MACE-MPA-0 (machine-learned potential) gives Zr3Sc3Rh4In6 intermetallic (Amm2) a formation energy of -0.6 eV per atom. PET-MAD-S 1.6 (machine-learned potential) predicts that the hafnium vanadium molybdenum nitride HfVMo2N4 (P3m1) (remark: without LO-TO splitting) has a highest Γ-point phonon frequency of 558 1/cm. PBEsol gives Sr3Al2In4 intermetallic (C2/m) a ρ of 5.113 g/cm3, an avg. NN distance rNN of 2.969 angstrom, a unit cell dimension a of 11.67 angstrom, a unit-cell parameter b of 4.864 angstrom, a cell parameter along the c axis of 9.355 angstrom and a lattice parameter β (conventional cell) of 108.4 degrees. GFN1-xTB (tight binding) predicts that ordered Ga0.2Al0.8P0.8As0.2 (R3m) has a V/N of 22 Å³/atom. TASK gives Ag2CdSiS2Se2 (C2) (+1.6% biaxial strain in the (001) plane) a photon energy at which the absorption coefficient reaches 10 μm⁻¹ of 3.468 eV, a reflectance (589 nm) of 18.31 %, a 589 nm refractive index of 2.496, a k at 589 nm of 0.024, a 193 nm refractive index of 2.065 and a k at 193 nm of 1.269. r2SCAN+rVV10 gives ordered LaFeSi0.5Ge1.5 (P1) a DOS within ~0.4 eV of EF of 0.537 states/eV per atom. r2SCAN predicts that TaIr2Co intermetallic (Amm2) has a DOS within ~0.2 eV of EF of 0.523 states/eV per atom, a G_Hill of 172.5 GPa, a Young's modulus (Voigt–Reuss–Hill average) of 439.0 GPa, a νH of 0.272, a speed of sound (longitudinal, polycrystalline) of 5.445 km/s and a S-wave velocity of the polycrystalline material of 3.046 km/s. PBEsol predicts that AgCdSbS4 (I-4) (on the lattice of AgCdPS4) has an electron band mass of 0.22 m_e. HSE12s gives C5H4N2O3S2 (P-1) a calculated bandgap of 3.1 eV. PBEsol predicts that Zn2SiO4 (I4/mmm) has a ρ of 5.715 g/cm3, an avg. NN distance rNN of 1.803 angstrom, a unit cell dimension a of 3.490 angstrom, a cell parameter along the c axis of 10.63 angstrom and an average distance from the Zn site to its 9 nearest neighbors of 2.370 angstrom. Experiment gives Zn2SiO4 (willemite, R-3) a density of 4.17 g/cm³ (X-ray density from cell). PBEsol gives the hafnium molybdenum arsenide Hf2MoAs6 (C222) a V/N of 17 Å³/atom. r2SCAN+D3(BJ) predicts that 1T-NbS2 (P-3m1) has a calculated bandgap of 0.0 eV. As measured, NbS2 (2H, P63/mmc) has a band gap of 0 eV (a metal, no gap). LDA gives BaVNiAs2 (I-4m2) (spins parallel) a DOS within ~0.4 eV of EF of 0.625 states/eV per atom, a spin polarization near EF of 28.42 % and a maximum local spin moment of 0.921 μB. PBEsol predicts that V2RuIrRh8 intermetallic (C2/m) (+1.2% shear strain between [100] and [010]) has a DOS within ~0.4 eV of EF of 0.924 states/eV per atom, a strain energy of 1.361 meV per atom and a shear stress component of 2.737 GPa. HISS gives CaPdSi2Ge (I4mm) a DOS within ~0.2 eV of EF of 0.239 states/eV per atom. v2-sregTM gives CaIn intermetallic (Pm-3m) a DOS within ~0.2 eV of EF of 0.479 states/eV per atom and a mean magnitude of the group velocity on the Fermi surface of 8.969 10⁵ m/s. rVV10 predicts that the zirconium titanium vanadium selenide ZrTiVSe6 (Cm) has a formation energy of -1.0 eV per atom. optB88-vdW gives Ag2HgBr2I2 (P1) a calculated lowest direct bandgap of 1.023 eV. MACE-MPA-0 (machine-learned potential) gives L12 Fe3Ge (-1% uniaxial strain along [001]) a V/N of 12 Å³/atom. As measured, unstrained Fe3Ge (P63/mmc) has a volume of 12.21 Å³/atom (diffraction). LDA gives SbSe2 (Pa-3) (remark: doubtful: it includes the strain energy of another functional's geometry) an energy difference ΔE with respect to the C2/m phase of 166.9 meV per atom. AM05 predicts that CdZn4Se3Te2 (Cm) has a calculated lowest direct bandgap of 0.927 eV. SG4 gives Ir2Ga2Sn intermetallic (P-3m1) a DOS within ~0.2 eV of EF of 0.522 states/eV per atom. HSEsol predicts that WSi8 (I4/mmm) (on the lattice of WAl8) has a calculated bandgap of 0.0 eV. SCAN predicts that CsMnSb (P4/nmm) has a hole eff. mass (directional harmonic avg.) of 0.627 m_e and a maximum local spin moment of 4.227 μB. In experiments on CsMnSb (P4/nmm), the ordered moment is 4.31 μB (powder, for Mn, 10 K, neutron diffraction).